DFT-r2SCAN predicts that BaLa2FeO6 (space group R-3) (on the lattice of BaSc2FeO6) (remark: doubtful) has a D(E) averaged from about 0.2 eV below to about 0.2 eV above EF of 0.334 states/eV per atom and a spin polarization around the Fermi energy of 80.95 %.

DFT-PBEsol gives the vanadium tungsten aluminum carbide VW2AlC2 (space group P63/mmc) a volume of 11.7 Å3/atom.

vdW-DF3-opt1 gives the zirconium cobalt ruthenium silicide Zr2CoRuSi2 (space group C2/m) a calculated band gap of 0.00 eV.

Experimentally, NaBiS2 (alloy, Fm-3m) has a band gap of 1.4 eV (nanostructure, optical absorption). DFT-HSE06 predicts that NaBiS2 (sodium bismuth sulfide) (space group R3m) has a calculated smallest valence-to-conduction band gap at the same k-point of 2.279 eV and a harmonic mean of the directional hole effective masses of 0.862 m_0.

DFT-HSE06 gives In2Ga2As3Sb (space group Fmm2) a calculated band gap of 0.41 eV.

DFT-r2SCAN gives Mo3Cr5 intermetallic (space group P4/mmm) a formation enthalpy of 0.25 eV/atom.

AM05+SOC predicts that the molybdenum chromium rhodium nitride Mo2CrRhN (space group P4/mmm) has a magnetic moment per atom of 0.12 μB per atom.

DFT-PBEsol predicts that the magnesium cadmium sulfide Mg2Cd3S5 (space group I-4m2) has a Hill shear modulus of 17.70 GPa, an isotropic Young's modulus in the Voigt–Reuss–Hill (VRH) scheme of 48.31 GPa, a c11 of 90.29 GPa, a c12 of 37.37 GPa and a c13 of 52.93 GPa.

r²SCAN+rVV10 gives Zr2Pt2Se5Te3 (space group Pm) (+1.6% [100] uniaxial strain, lateral dimensions fixed) a mean nearest-neighbour (NN) spacing of 2.610 Å, a d_min(Se–first shell) of 2.540 Å and a d_max from Se to its first coordination shell of 2.833 Å.

PET-OMAD-S (machine-learned potential) predicts that MgCd3SeTe3 (space group R3m) (remark: without LO-TO splitting) has a highest optical phonon frequency at Γ of 250 cm^-1.

r²SCAN+D3(BJ) predicts that InSe (indium monoselenide) (space group I4/mmm) ((001) in-plane biaxial strain of +1%) has a D(E) averaged from about 0.2 eV below to about 0.2 eV above EF of 0.040 states/eV per atom.

DFT-PBEsol gives Cu5Zn4Ga intermetallic (space group P4/mmm) a compression modulus of 133 GPa.

PET-MAD-S 1.6 (machine-learned potential) gives MgIrLi2 intermetallic (space group I4/mmm) a min. optical phonon freq. at Γ (imag. as negative) of 136.6 cm^-1.

DFT-PBEsol gives Hg2GeSiAs4 (space group Aem2) a volume of 24.8 Å3/atom.

DFT (LDA) gives AlBN2 (space group Pmma) a harmonic mean of the directional hole effective masses of 1.748 m_0.

rVV10 gives C4H9Cl2F3O3PSeSb (space group P21/c) a volume of 14.0 Å3/atom.

DFT-r2SCAN gives the titanium vanadium chromium nitride TiVCr2N4 (space group Pmmm) (under an applied pressure of 2 GPa) a d_max from N to its first coordination shell of 2.103 Å and a volumetric change of -0.740 %.

EAM (force field) predicts that Pt4Al intermetallic (space group I4/m) has a Hill shear modulus of 60.94 GPa, an isotropic Young's modulus in the Voigt–Reuss–Hill (VRH) scheme of 169.3 GPa, a c11 of 322.5 GPa, a c12 of 212.1 GPa, a c13 of 223.9 GPa and a c33 of 314.7 GPa.

PET-OMat-S (machine-learned potential) gives the manganese aluminum carbide Mn5Al2C3 (space group R-3m) a volume of 10.6 Å3/atom.

GLLB-SC predicts that Ga3BP4 (space group I-42m) (under an applied pressure of 3 GPa) has a harmonic mean of the directional hole effective masses of 0.280 m_0.

PET-OMAD-S (machine-learned potential) gives AlCuSSe (space group C2/m) a volume of 17.9 Å3/atom.

DFT-r2SCAN predicts that Hf2O3 (hafnium sesquioxide) (space group C2/m) has a volume of 12.9 Å3/atom.

optB88-vdW gives V2Si2O7 (space group Fd-3m) a magnetic moment per atom of 0.36 μB per atom.

DFT-PBEsol predicts that the hafnium zirconium titanium oxide Hf2ZrTiO8 (space group Pmm2) has a formation enthalpy of -3.34 eV/atom.

DFT-PBEsol gives Cu2Al3 intermetallic (space group P-3m1) ((10-10) in-plane biaxial strain of +0.8%) a volume of 14.7 Å3/atom.

WC gives the rubidium sodium bromide Rb2Na3Br5 (space group C2/m) (remark: doubtful: it includes the strain energy of another functional's geometry) a formation enthalpy of -1.87 eV/atom.

DFT-PBEsol gives InB4N3P2 (space group R3m) a formation enthalpy of -0.16 eV/atom.

PET-OMAD-S (machine-learned potential) predicts that Mg2Ti4CN (space group P-3m1) has a Hill shear modulus of 59.06 GPa, an isotropic Young's modulus in the Voigt–Reuss–Hill (VRH) scheme of 146.5 GPa, a c11 of 219.0 GPa, a c12 of 61.28 GPa, a c13 of 35.25 GPa and a c33 of 160.4 GPa.

SCAN predicts that SnPbMg2Se2Te2 (space group P3m1) has a volume of 31.8 Å3/atom.

DFT-PBEsol predicts that LaHfSbO6 (space group P312) has a calculated smallest valence-to-conduction band gap at the same k-point of 3.381 eV.

DFT-PBEsol gives Cd4MnSe4Te (space group I-4) a volume of 28.3 Å3/atom.

revTPSS predicts that the zirconium platinum sulfide Zr2PtS6 (space group P-3m1) (remark: doubtful: it includes the strain energy of another functional's geometry) has a formation enthalpy of -1.15 eV/atom.